monoclinic Na$_2$Li$_2$ZrO$_4$ (C2/m)
functional: N12-SX
calculated width of the largest electronic gap close to E$_F$: 5.176 eV
calculated HOMO-LUMO gap: 5.176 eV

delafossite YCuO$_2$ (R$\bar{3}$m), Hg$_\text{Cu}$, 1 out of 7
functional: MN15
remark: doubtful
calculated width of the largest electronic gap close to E$_F$: 2.884 eV
measured: undoped YCuO2 (phase not stated): optical gap 3.5 eV

monoclinic Cd$_5$HgSe$_5$Te (Cm)
functional: MVS
calculated width of the largest electronic gap close to E$_F$: 1.538 eV
calculated HOMO-LUMO gap: 1.538 eV

monoclinic CdIn$_2$S$_2$Se$_2$ (C2), Cl$_\text{S}$, 1 out of 10
functional: r2SCAN meta-GGA
calculated width of the largest electronic gap close to E$_F$: 1.597 eV
calculated HOMO-LUMO gap: 0.000 eV
measured: undoped CdIn2S2Se2 (phase not stated): band gap 1.95 eV (298 K)

monoclinic HfAsO$_4$F (C2/m)
functional: HSE06 hybrid DFT
calculated width of the largest electronic gap close to E$_F$: 6.840 eV
calculated HOMO-LUMO gap: 6.840 eV

cubic barium zirconate (Pm$\bar{3}$m), P$_\text{O}$, 1 out of 24
functional: DSH
remark: doubtful
calculated width of the largest electronic gap close to E$_F$: 2.187 eV
measured: undoped BaZrO3 (perovskite, Pm-3m): band gap 5.0 eV (powder, optical spectroscopy)

CsLaCdTe3 (Cmcm), neutral La-on-Cd antisite, 36-atom cell
functional: HSE12
calculated width of the largest electronic gap close to E$_F$: 1.815 eV
calculated HOMO-LUMO gap: 0.926 eV
M$_{tot}$ per cell: 1 μB
highest spin moment of any atom: 0.247 μB

monoclinic barium tungstate (C2/c)
functional: sX-LDA
calculated width of the largest electronic gap close to E$_F$: 6.089 eV
calculated HOMO-LUMO gap: 6.089 eV

orthorhombic LaO$_2$ (Immm), Zr$_\text{La}$, 1 out of 10
functional: AM05
remark: doubtful
calculated width of the largest electronic gap close to E$_F$: 0.869 eV

trigonal ordered HfS$_{1.25}$Se$_{0.75}$ (P3m1)
functional: HSE06+D3(BJ)
calculated width of the largest electronic gap close to E$_F$: 1.402 eV
calculated HOMO-LUMO gap: 1.402 eV

tetragonal Ag$_2$CuPS$_4$ (I$\bar{4}$), As$_\text{P}$, 1 out of 4
functional: GW (G0W0 from r²SCAN)
calculated width of the largest electronic gap close to E$_F$: 1.739 eV
calculated HOMO-LUMO gap: 1.739 eV

orthorhombic ZnInAlO$_4$ (Cmcm), neutral v$_\text{O}$ (next to 1 Al, 1 In and 1 Zn), 28-atom simulation cell
functional: evGW0@PBEsol
calculated width of the largest electronic gap close to E$_F$: 3.120 eV
calculated HOMO-LUMO gap: 3.120 eV

trigonal RaMnTeO$_6$ (P312), neutral v$_\text{O}$, 27-atom simulation cell
functional: HSE06 hybrid DFT
calculated width of the largest electronic gap close to E$_F$: 1.489 eV
calculated HOMO-LUMO gap: 1.489 eV
M$_{tot}$ per cell: 9 μB
highest spin moment of any atom: 3.051 μB

tetragonal Ga$_2$Se$_2$Te (I4$_1$md)
functional: HSE06 hybrid DFT
calculated width of the largest electronic gap close to E$_F$: 2.619 eV
calculated HOMO-LUMO gap: 2.619 eV

rhombohedral Ga$_6$AlP$_6$As (R3m), Si$_\text{Ga}$ (site 3 of 6), 1 out of 18
functional: HSE06 hybrid DFT
calculated width of the largest electronic gap close to E$_F$: 1.831 eV
calculated HOMO-LUMO gap: 0.000 eV

MgY2S4 (Cmc21)
functional: DFT-LDA
calculated width of the largest electronic gap close to E$_F$: 1.184 eV
calculated HOMO-LUMO gap: 1.184 eV
measured: MgY2S4 (monoclinic): band gap 2.38 eV